First-principles data

Cd₅OTe₄ (I4̄m2, #119), P = 1.5 GPa / DFT-r2SCAN / a-axis length: 4.459 Å / lattice constant c: 29.46 Å / ρ: 6.172 g/cm³ / ⟨d_NN⟩: 2.646 Å / shortest Te nearest-neighbour distance: 2.790 Å / d_max from Te to its first coordination shell: 2.820 Å
CaMn₂Bi₂ (P3̄m1, #164) / DFT-PBEsol (remark: not the ground state; doubtful) / a-axis length: 4.429 Å / lattice constant c: 7.788 Å / ⟨d_NN⟩: 2.865 Å [experimental value: a = 4.636, c = 7.635 Å (hexagonal Ce2SO2-type, single crystal, x-ray diffraction)]
LaCuSb₂O₇Cl (P4/mmm, #123), P = 12 GPa / DFT-r2SCAN / a-axis length: 3.746 Å / lattice constant c: 11.70 Å / ρ: 6.001 g/cm³ / ⟨d_NN⟩: 2.016 Å / shortest La nearest-neighbour distance: 2.566 Å / d_max from La to its first coordination shell: 2.649 Å
Fr₃KBrCl₃ (Amm2, #38) / DFT-HSE06 / a-axis length: 4.975 Å / unit-cell parameter b: 14.22 Å / lattice constant c: 10.00 Å / ρ: 4.199 g/cm³ / ⟨d_NN⟩: 3.447 Å